{"compound": "wurtzite CdTe", "space_group": "P63mc", "system": "-1% uniaxial strain along [1-100]", "measured": "CdTe (P63mc): band gap 1.47 eV (film, UV-Vis absorption)", "method": "PBE0@PBE", "calculated smallest direct gap [eV]": 2.213}
{"compound": "Y2AsPS8", "space_group": "I-4m2", "method": "SevenNet-l3i5 (machine-learned potential)", "shear modulus (Hill average) [GPa]": 12.67, "Young's modulus (Hill average) [GPa]": 33.92, "elastic constant C11 [GPa]": 43.19, "elastic constant C12 [GPa]": 16.83, "elastic constant C13 [GPa]": 31.47, "elastic constant C33 [GPa]": 113.4}
{"compound": "InB2N3", "space_group": "R-3c, rhombohedral", "method": "LDA", "calculated band gap [eV]": 1.98}
{"compound": "κ-AlCo3C", "method": "PET-OMat-S (machine-learned potential)", "formation energy [eV/atom]": -0.25}
{"compound": "TiN", "measured": "a = 4.24 Å (rock salt, 300 K), density 5.44 g/cm³ (cubic, theoretical density)", "method": "GGA-PBE", "lattice constant a [Å]": 4.249, "density [g/cm³]": 5.356, "mean distance to the nearest neighbour [Å]": 2.125}
{"compound": "Ta3VSe10", "space_group": "Pm", "system": "at 5 GPa", "method": "r²SCAN", "density of states within about 0.4 eV of the Fermi level [states/eV per atom]": 0.404}
{"compound": "double perovskite Sr2MgWO6", "space_group": "I4/m, tetragonal", "system": "+1% biaxial strain in the (001) plane", "method": "PET-OMat-S (machine-learned potential)", "energy relative to the unstrained cell [meV/atom]": 1.705, "mean in-plane stress, positive in tension [GPa]": 2.089}
{"compound": "CuPTe2", "space_group": "R3m, rhombohedral", "system": "at 4 GPa", "method": "LDA", "density of states within about 0.2 eV of the Fermi level [states/eV per atom]": 0.565, "mean Fermi velocity [10⁵ m/s]": 6.576}
{"compound": "Si4CGe3", "space_group": "Pm, monoclinic", "system": "+2.4% uniaxial strain along [001]", "method": "GGA-PBE", "lattice constant a [Å]": 6.479, "lattice constant b [Å]": 3.754, "lattice constant c [Å]": 12.66, "density [g/cm³]": 3.692, "mean distance to the nearest neighbour [Å]": 2.219, "shortest distance from C to its first shell of neighbours [Å]": 1.941}
{"compound": "ordered In0.5Ga0.5P", "space_group": "Pmc21, orthorhombic", "method": "PET-OMat-S+D3(BJ) (machine-learned potential)", "formation energy [eV/atom]": -0.28}
{"compound": "FeCoNiPt", "space_group": "P4/mmm, tetragonal", "system": "on the lattice of FePdNiPt", "measured": "unstrained Fe0.25Co0.25Ni0.25Pt0.25 (alloy, Fm-3m): saturation moment per atom 1.464 μB (magnetization isotherm at 50 K)", "method": "WC", "net magnetic moment [μB/atom]": 1.42}
{"compound": "Si2CO6", "space_group": "C2", "system": "+2.4% uniaxial strain along [010], other dimensions held", "method": "LDA", "calculated band gap [eV]": 6.10}
{"compound": "KScZr2O6", "space_group": "Amm2, orthorhombic", "method": "r²SCAN", "volume [Å³/atom]": 14.1}
{"compound": "CaZn2Sb2", "space_group": "P-3m1", "method": "GGA-PBE", "density of states within about 0.2 eV of the Fermi level [states/eV per atom]": 0.040}
{"compound": "TiReGe", "space_group": "P-62m, hexagonal", "system": "+2% uniaxial strain along [11-20]", "method": "SevenNet-0 (machine-learned potential)", "volume [Å³/atom]": 15.1}
{"compound": "LaScAl2O6", "space_group": "I-42m, tetragonal", "method": "GGA-PBEsol", "volume [Å³/atom]": 10.1}
{"compound": "HfRh3", "space_group": "Pm-3m", "system": "at 10 GPa", "measured": "HfRh3 (Pm-3m) at ambient pressure: volume 14.96 Å³/atom (diffraction)", "method": "PET-OMat-S (machine-learned potential)", "volume [Å³/atom]": 14.6}
{"compound": "CsCl-type PtMn", "system": "at 10 GPa", "method": "LAK", "remark": "doubtful", "mean Fermi velocity [10⁵ m/s]": 5.560}
{"compound": "Ge5SSe2Te2", "space_group": "Cm", "method": "PET-OMAD-S (machine-learned potential)", "volume [Å³/atom]": 23.3}
{"compound": "NaLi3H8N4", "space_group": "C2, monoclinic", "system": "at 4.5 GPa", "method": "GGA-PBEsol", "lattice constant a [Å]": 7.397, "lattice constant b [Å]": 9.549, "lattice constant c [Å]": 4.657, "density [g/cm³]": 1.496, "mean distance to the nearest neighbour [Å]": 1.296, "shortest distance from N to its first shell of neighbours [Å]": 1.029}
{"compound": "NbMo3N4", "space_group": "P2/m", "system": "-0.5% uniaxial strain along [001]", "method": "GGA-PBEsol", "density of states within about 0.2 eV of the Fermi level [states/eV per atom]": 0.470, "energy relative to the unstrained cell [meV/atom]": 0.574, "uniaxial stress, positive in tension [GPa]": -3.646}
{"compound": "HfTa2C3", "space_group": "P2/m, monoclinic", "method": "r²SCAN", "lattice constant a [Å]": 5.534, "lattice constant b [Å]": 3.192, "lattice constant c [Å]": 7.821, "density [g/cm³]": 13.86, "mean distance to the nearest neighbour [Å]": 2.247, "β of the conventional cell [°]": 90.13}
{"compound": "TiVCSn", "space_group": "P3m1", "system": "on the lattice of GaVCSn", "method": "revPBE", "density of states within about 0.2 eV of the Fermi level [states/eV per atom]": 0.904, "mean Fermi velocity [10⁵ m/s]": 1.903}
{"compound": "Ta3Mo5", "space_group": "Pmmm, orthorhombic", "system": "+3% biaxial strain in the (010) plane, other dimensions held", "method": "BLYP", "density of states within about 0.2 eV of the Fermi level [states/eV per atom]": 0.611}